compound, space group, case, method, E_vac − E_VBM [eV], observed
rhombohedral PbSbTeSeI, "R-3m, No. 166", (0001) surface, r2SCAN+rVV10, 5.59, -
lithium strontium aluminum fluoride (LiSAF), -, (10-10) surface, r2SCAN meta-GGA, 8.74, -
monoclinic Mg13TeS12, "C2/m, No. 12", (001) surface, r2SCAN meta-GGA, 6.30, -
tetragonal Ca2BeSb2, "I-42d, No. 122", (100) surface, r2SCAN meta-GGA, 3.92, -
orthorhombic BSI, "Pca2_1, No. 29", (010) surface, r2SCAN+rVV10, 5.57, -
trigonal Ba3HgNb2O9, "P-3m1, No. 164", (10-12) surface, r2SCAN meta-GGA, 5.48, -
monoclinic sodium bismuth sulfide, "C2/c, No. 15", (11-1) surface, r2SCAN meta-GGA, 4.71, -
triclinic LaLu(BO3)2, "P-1, No. 2", (001) surface, r2SCAN meta-GGA, 6.09, -
monoclinic Ga3AsSe3, "Cm, No. 8", (010) surface, r2SCAN+rVV10, 5.55, -
monoclinic Sr3TeS2, "C2/m, No. 12", (30-1) surface, r2SCAN+rVV10, 4.22, -
orthorhombic AgHgTeI, "Pmma, No. 51", (001) surface, r2SCAN+rVV10, 6.03, -
monoclinic Ba2VI6, "P2_1/c, No. 14", (10-2) surface, r2SCAN+U+rVV10, 5.65, -
orthorhombic Sr2BiVO6, "Cmc2_1, No. 36", (130) surface, r2SCAN meta-GGA, 4.79, -
orthorhombic magnesium orthovanadate, "Cmce, No. 64", (130) surface, r2SCAN meta-GGA, 7.67, -
monoclinic MgTlAs, "P2_1/m, No. 11", (001) surface, r2SCAN meta-GGA, 3.56, -
Fe2O3, Cmc21, (110) surface, r2SCAN meta-GGA, 6.64, "Fe2O3 (hematite (alpha, corundum type), R-3c): ionisation energy = 6.6 eV (film, photoelectron spectroscopy)"
tetragonal AuAlTe2, "I-42d, No. 122", (110) surface, r2SCAN+rVV10, 5.27, -
orthorhombic zinc selenite, "Pbca, No. 61", (100) surface, r2SCAN meta-GGA, 7.47, -
triclinic TlGa5(OH)6F12, "P-1, No. 2", (10-2) surface, r2SCAN meta-GGA, 8.68, -
trigonal antimony(III) telluride, "P-3c1, No. 165", (0001) surface, r2SCAN+rVV10, 4.98, -
orthorhombic ZnSiN2, Pna21, (110) surface, r2SCAN+rVV10, 5.06, -
rhombohedral CsInO2, "R-3m, No. 166", (10-14) surface, r2SCAN meta-GGA, 3.61, -
rhombohedral PbSnP4N8, "R3m, No. 160", (11-20) surface, r2SCAN+rVV10, 5.15, -
tetragonal KInTe2, "I4/mcm, No. 140", (100) surface, r2SCAN+rVV10, 5.63, -
KNH2, P21/m, (001) surface, r2SCAN meta-GGA, 4.01, -
trigonal ordered Na0.5Li0.5Hf0.5Zr1.5N3, "P3_112, No. 151", (2-1-14) surface, DFT (PBEsol), 3.99, -
orthorhombic ordered Zr0.25Ti0.75O2, "C222, No. 21", (101) surface, r2SCAN meta-GGA, 7.19, -
Y2MgHfS6, P21/c, (11-2) surface, r2SCAN meta-GGA, 6.13, -
tetragonal AlHfTaN4, "P4_122, No. 91", (001) surface, r2SCAN meta-GGA, 4.84, -
orthorhombic CrOF, "Pmmn, No. 59", (001) surface, r2SCAN+U+rVV10, 7.41, -
cubic Ag3Sn2Si3P6, "I-43m, No. 217", (110) surface, r2SCAN+rVV10, 5.20, -
tetragonal CuAl2PN4, "I-42m, No. 121", (101) surface, r2SCAN meta-GGA, 4.72, -